{"compound": "stishovite (silica)", "method": "DFT-PBE", "a-axis lattice constant [Å]": 4.238, "length of lattice vector c [Å]": 2.691, "observed": "a = 4.18, c = 2.67 Å (stishovite, 298 K)"}
{"compound": "Fe2PCl", "system": "sheet", "method": "DFT-PBEsol", "a-axis lattice constant [Å]": 3.427, "thickness excluding van der Waals radii [Å]": 3.197}
{"compound": "monoclinic K2SnAs2", "space_group": "#15", "system": "Bi_Sn defect, 1 in 6", "method": "DFT (r2SCAN)", "a-axis lattice constant [Å]": 10.09, "unit-cell edge length b [Å]": 13.54, "length of lattice vector c [Å]": 6.993, "average nearest-neighbor distance at the 4-coordinate dopant site [Å]": 2.801, "ΔV/V (per-atom volumes) [%]": 1.376}
{"compound": "O3-sodium cobalt oxide", "space_group": "#166", "method": "DFT-PBEsol", "a-axis lattice constant [Å]": 2.890, "length of lattice vector c [Å]": 15.44, "observed": "a = 2.886, c = 15.587 Å (O3-type layered, 300 K, hexagonal setting, synchrotron powder XRD)"}
{"compound": "CoPtSi2", "space_group": "Pmc21", "method": "DFT-PBE", "a-axis lattice constant [Å]": 3.395, "unit-cell edge length b [Å]": 5.961, "length of lattice vector c [Å]": 5.324}
{"compound": "BN", "space_group": "P-6m2", "system": "Si substituting for B (site 1 of 2), 1 in 18", "method": "r²SCAN+rVV10", "a-axis lattice constant [Å]": 2.519, "length of lattice vector c [Å]": 6.787, "average nearest-neighbor distance at the 3-coordinate dopant site [Å]": 1.689, "ΔV/V (per-atom volumes) [%]": 6.551}
{"compound": "trigonal TiSiC2", "space_group": "#156", "system": "under +2% of biaxial strain in the (0001) plane (on the ordered crystal's own axes)", "method": "DFT-PBEsol", "a-axis lattice constant [Å]": 3.242, "length of lattice vector c [Å]": 10.44}
{"compound": "LuNi2B2C", "space_group": "I4/mmm", "method": "DFT (r2SCAN)", "a-axis lattice constant [Å]": 3.447, "length of lattice vector c [Å]": 10.54, "D_calc [g/cc]": 8.647, "mean nearest-neighbour distance [Å]": 1.841, "shortest interatomic distance [Å]": 1.490, "observed": "a = 3.462 Å (298 K)"}
{"compound": "hexagonal NbWMo2S8", "space_group": "#187", "system": "Sc_Mo defect, 1 in 8", "method": "PBE+D3(BJ)", "a-axis lattice constant [Å]": 3.214, "length of lattice vector c [Å]": 23.94, "average nearest-neighbor distance at the 6-coordinate dopant site [Å]": 2.481, "ΔV/V (per-atom volumes) [%]": 1.058}
{"compound": "tetragonal WGeSi", "space_group": "#107", "method": "DFT-PBEsol", "a-axis lattice constant [Å]": 3.257, "length of lattice vector c [Å]": 8.013, "D_calc [g/cc]": 11.12, "mean nearest-neighbour distance [Å]": 2.629, "shortest interatomic distance [Å]": 2.627}
{"compound": "tetragonal ordered Hf0.5Zr0.5O2", "space_group": "#115", "system": "Sc_Zr defect, 1 in 4", "method": "DFT-PBE", "a-axis lattice constant [Å]": 3.619, "length of lattice vector c [Å]": 5.224, "average nearest-neighbor distance at the 4-coordinate dopant site [Å]": 2.089, "ΔV/V (per-atom volumes) [%]": -0.170}
{"compound": "hexagonal ZrWN2", "space_group": "#187", "system": "B_N defect (next to 3 W and 2 Zr), 1 in 16", "method": "DFT-PBEsol", "a-axis lattice constant [Å]": 3.651, "length of lattice vector c [Å]": 4.389, "average nearest-neighbor distance at the 5-coordinate dopant site [Å]": 2.181, "ΔV/V (per-atom volumes) [%]": 0.801}
{"compound": "triclinic ordered Ge0.1875Si0.8125", "space_group": "#1", "system": "Ga_Si defect (site 4 of 13), 1 in 26", "method": "DFT (r2SCAN)", "a-axis lattice constant [Å]": 3.870, "unit-cell edge length b [Å]": 6.723, "length of lattice vector c [Å]": 12.89, "average nearest-neighbor distance at the 4-coordinate dopant site [Å]": 2.406, "ΔV/V (per-atom volumes) [%]": 0.459}
{"compound": "tetragonal TaGa3", "space_group": "#139", "system": "Ge_Ga defect (site 1 of 2), 1 in 27", "method": "DFT-PBEsol", "a-axis lattice constant [Å]": 3.794, "length of lattice vector c [Å]": 8.669, "average nearest-neighbor distance at the 12-coordinate dopant site [Å]": 2.818, "ΔV/V (per-atom volumes) [%]": 0.250}
{"compound": "InGaAl2P4", "space_group": "P3m1", "method": "DFT-PBEsol", "a-axis lattice constant [Å]": 3.922, "length of lattice vector c [Å]": 12.93}
{"compound": "orthorhombic IrPt7", "space_group": "#65", "method": "DFT-PBEsol", "a-axis lattice constant [Å]": 5.529, "unit-cell edge length b [Å]": 11.05, "length of lattice vector c [Å]": 3.905}
{"compound": "monoclinic InGa2As3", "space_group": "#8", "system": "Si_Ga defect (site 2 of 2), under +0.8% of biaxial strain in the (10-10) plane ({211} on the underlying cubic axes), 1 in 8", "method": "DFT-PBEsol", "a-axis lattice constant [Å]": 7.095, "unit-cell edge length b [Å]": 4.137, "length of lattice vector c [Å]": 10.17, "average nearest-neighbor distance at the 4-coordinate dopant site [Å]": 2.443, "ΔV/V (per-atom volumes) [%]": 0.445}
{"compound": "cubic ordered Al0.75Ga0.25As", "space_group": "#215", "method": "DFT-PBEsol", "a-axis lattice constant [Å]": 5.678, "D_calc [g/cc]": 4.085, "mean nearest-neighbour distance [Å]": 2.458, "average nearest-neighbor distance around Al (CN = 4) [Å]": 2.458}
{"compound": "orthorhombic ordered Hf0.5Zr0.5NbW", "space_group": "#51", "method": "DFT (LDA)", "a-axis lattice constant [Å]": 5.414, "unit-cell edge length b [Å]": 5.326, "length of lattice vector c [Å]": 7.595, "D_calc [g/cc]": 12.49, "mean nearest-neighbour distance [Å]": 2.819, "average nearest-neighbor distance around Hf (CN = 16) [Å]": 3.179}
{"compound": "ScAg", "system": "thin film exposing the (110) face, about 12 Å thick", "method": "DFT-PBE", "a-axis lattice constant [Å]": 3.440, "unit-cell edge length b [Å]": 4.865, "mean nearest-neighbour distance [Å]": 2.914, "thickness excluding van der Waals radii [Å]": 9.656}
{"compound": "hexagonal close-packed titanium", "method": "DFT-PBE", "a-axis lattice constant [Å]": 2.933, "length of lattice vector c [Å]": 4.643, "D_calc [g/cc]": 4.596, "mean nearest-neighbour distance [Å]": 2.873, "average nearest-neighbor distance around Ti (CN = 12) [Å]": 2.903, "observed": "a = 2.95, c = 4.72 Å, density = 4.5 g/cm³ (α, hexagonal)"}
{"compound": "orthorhombic W2MoGe2Si4", "space_group": "#44", "method": "DFT (r2SCAN)", "a-axis lattice constant [Å]": 3.247, "unit-cell edge length b [Å]": 9.741, "length of lattice vector c [Å]": 7.933}
{"compound": "cubic nickel antimony sulfide", "space_group": "#198", "system": "Cl_S defect, 1 in 8", "method": "DFT-PBEsol", "a-axis lattice constant [Å]": 5.881, "average nearest-neighbor distance at the 4-coordinate dopant site [Å]": 2.506, "ΔV/V (per-atom volumes) [%]": 1.240}
{"compound": "orthorhombic ZrNiSi2", "space_group": "#31", "method": "DFT-PBEsol", "a-axis lattice constant [Å]": 3.848, "unit-cell edge length b [Å]": 5.639, "length of lattice vector c [Å]": 5.173, "D_calc [g/cc]": 6.097, "mean nearest-neighbour distance [Å]": 2.442, "shortest interatomic distance [Å]": 2.343}